Simulation summary

- AlGa3Sb4 (P-43m), -2.4% biaxial strain in the (110) plane: PBE0@PBE calculated smallest direct gap 1.428 eV
- M'-type yttrium tantalate: BLYP calculated smallest direct gap 4.265 eV [experimental value: YTaO4 (C2/c): optical gap 5.0 eV (single crystal, absorption edge from Tauc plots of polarized transmittance)]
- rutile SnO2 (P42/mnm): HSE06 calculated smallest direct gap 3.011 eV [experimental value: band gap 3.7 eV (n-type)]
- WMo3O12 (Pm), +4.5% biaxial strain in the (001) plane: HSE06@PBE calculated smallest direct gap 4.359 eV
- AlInCu2O4 (P-3m1): PBE0 calculated smallest direct gap 4.177 eV
- AlScN2 (P-3m1): PBEsol calculated smallest direct gap 1.299 eV
- GaAlBAs3 (P3m1): GW (G₀W₀@PBE) calculated smallest direct gap 0.730 eV
- TiHfPb2O6 (P4/mmm): r2SCAN calculated smallest direct gap 2.758 eV
- InSc2Y3N6 (P2/m), under uniaxial strain of +1.5% in the [100] direction: PW91 calculated smallest direct gap 0.621 eV
- MgZn3S2Se2 (Pm), +1.2% shear strain between [001] and [100]: HSE06+D3(BJ) calculated smallest direct gap 2.711 eV
- MgGaInO4 (R3m): LDA calculated smallest direct gap 2.465 eV
- zinc-blende GaN (F-43m): LDA calculated smallest direct gap 1.816 eV [experimental value: band gap 3.3 eV (zincblende, 0 K, direct)]